{"compound": "ordered Ga0.5Al0.5N", "space_group": "No. 160", "system": "-0.5% axial strain in the [1-100] direction", "method": "HSE06@PBE", "computed band gap [eV]": 4.00}
{"compound": "low quartz (silica)", "method": "HSE06@PBE", "computed band gap [eV]": 7.69, "measured": "band gap = 8.9 eV (hexagonal, direct)"}
{"compound": "antifluorite Rb2Se", "space_group": "Fm-3m", "method": "HSE06", "computed band gap [eV]": 2.77}
{"compound": "Pb2SeS", "space_group": "P4/mmm", "method": "GLLB-SC", "computed band gap [eV]": 0.71, "measured": "PbS0.5Se0.5 (alloy, Fm-3m): band gap = 0.33 eV (300 K)"}
{"compound": "Ga2La", "space_group": "No. 191", "method": "PBE", "computed band gap [eV]": 0.00, "measured": "band gap = 0 eV (a metal, no gap)"}
{"compound": "fluorite-type lutetium dihydride", "space_group": "No. 225", "system": "+2.25% (001) biaxial strain", "method": "r²SCAN", "computed band gap [eV]": 0.00, "measured": "unstrained LuH2 (cubic fluorite, Fm-3m): band gap = 0 eV (metallic, no gap)"}
{"compound": "Cs2SiF6", "space_group": "Fm-3m", "method": "HSE06@PBE", "computed band gap [eV]": 9.41}
{"compound": "zinc-blende gallium arsenide", "system": "+1.5% (001) biaxial strain", "method": "GW (G₀W₀@PBE)", "computed band gap [eV]": 0.74, "measured": "unstrained GaAs (zincblende, F-43m): band gap = 1.42 eV (300 K, spectroscopic ellipsometry)"}
{"compound": "LiI", "space_group": "Fm-3m", "system": "+2% uniaxial strain along [001]", "method": "PBE0", "computed band gap [eV]": 5.94, "measured": "unstrained LiI (Fm-3m): band gap = 5.9 eV"}
{"compound": "ordered AlP0.5Sb0.5", "space_group": "No. 115", "system": "under 2 GPa pressure", "method": "GW (G₀W₀@LDA)", "computed band gap [eV]": 1.02}
{"compound": "antifluorite sodium telluride", "system": "-2.4% (001) biaxial strain, out-of-plane dimension fixed", "method": "PBE0@PBE", "computed band gap [eV]": 3.66}
{"compound": "galena (lead sulfide)", "space_group": "No. 225", "method": "GW (G₀W₀@PBE)", "computed band gap [eV]": 0.59, "measured": "band gap = 0.41 eV (bulk)"}
{"compound": "hexagonal zinc selenide", "method": "GW (G₀W₀@PBE)", "computed band gap [eV]": 2.45, "measured": "band gap = 2.83 eV (wurtzite)"}
{"compound": "α-cesium chloride", "space_group": "No. 221", "method": "GW (G₀W₀@PBE)", "computed band gap [eV]": 7.89, "measured": "band gap = 8.1 eV"}
{"compound": "wurtzite BP", "space_group": "P63mc", "system": "+3% uniaxial strain along [0001]", "method": "GW (G₀W₀@PBE)", "computed band gap [eV]": 1.71, "measured": "unstrained BP (zinc blende, F-43m): band gap = 2.0 eV"}
{"compound": "alpha-B", "space_group": "R-3m", "system": "at 5 GPa", "method": "PBE+D3", "computed band gap [eV]": 1.32, "measured": "B (phase not stated) at ambient pressure: band gap = 1.5 eV (300 K)"}
{"compound": "BGaP2", "space_group": "No. 156", "system": "+1% (0001) biaxial strain", "method": "GW (G₀W₀@PBE)", "computed band gap [eV]": 1.13}
{"compound": "BeCdSSe", "space_group": "No. 156", "system": "-2.4% (0001) biaxial strain", "method": "HSE06@PBE", "computed band gap [eV]": 1.63}
{"compound": "BaIr2P2", "space_group": "No. 139", "method": "SCAN", "computed band gap [eV]": 0.00}
{"compound": "w-boron nitride", "system": "+0.8% (11-20) biaxial strain", "method": "HSE06@PBE", "computed band gap [eV]": 6.55, "measured": "unstrained BN (hexagonal, P63/mmc): band gap = 6.4 eV (approximate)"}
{"compound": "AlBN2", "space_group": "No. 160", "method": "PBE", "computed band gap [eV]": 3.14}
{"compound": "In2N3Sc", "space_group": "No. 164", "method": "SCAN", "computed band gap [eV]": 1.65}
{"compound": "ordered W0.75Mo0.25", "space_group": "No. 221", "method": "WC", "computed band gap [eV]": 0.00}
{"compound": "disilicon dinitride oxide (Si2N2O)", "space_group": "No. 36", "system": "under 6 GPa pressure", "method": "PBE0", "computed band gap [eV]": 7.73}
{"compound": "zinc-blende cadmium sulfide", "method": "GW (G₀W₀@PBE)", "computed band gap [eV]": 1.94, "measured": "band gap = 2.41 eV (cubic)"}
{"compound": "vacancy-ordered double perovskite Cs2SnBr6", "space_group": "Fm-3m", "method": "LDA", "computed band gap [eV]": 1.23}
{"compound": "Ga2Ni", "space_group": "No. 164", "system": "using the NiAl2 cell parameters", "method": "r²SCAN", "computed band gap [eV]": 0.00}
{"compound": "anatase hafnium oxide", "space_group": "No. 141", "method": "HSE06", "computed band gap [eV]": 6.12, "measured": "HfO2 (phase not stated): band gap = 6.0 eV"}
{"compound": "RbO3Cl", "space_group": "R3m", "method": "HSE06@PBE", "computed band gap [eV]": 6.86}
{"compound": "CdSe", "space_group": "Fm-3m", "method": "LDA", "computed band gap [eV]": 0.00, "measured": "CdSe (hexagonal, point group 6mm): band gap = 1.67 eV (single crystal, 298 K, direct)"}
{"compound": "CHfN2Zr2", "space_group": "No. 164", "method": "PBE", "computed band gap [eV]": 0.00}
{"compound": "ordered Si0.5Ge0.5", "space_group": "No. 187", "system": "+2.4% (0001) biaxial strain", "method": "GW (G₀W₀@PBE)", "computed band gap [eV]": 0.61, "measured": "Si0.5Ge0.5 (alloy, amorphous): optical gap = 1.45 eV (film, hydrogenated a-Si,Ge:H, about 50 at.% Ge, glow discharge, Tauc plot)"}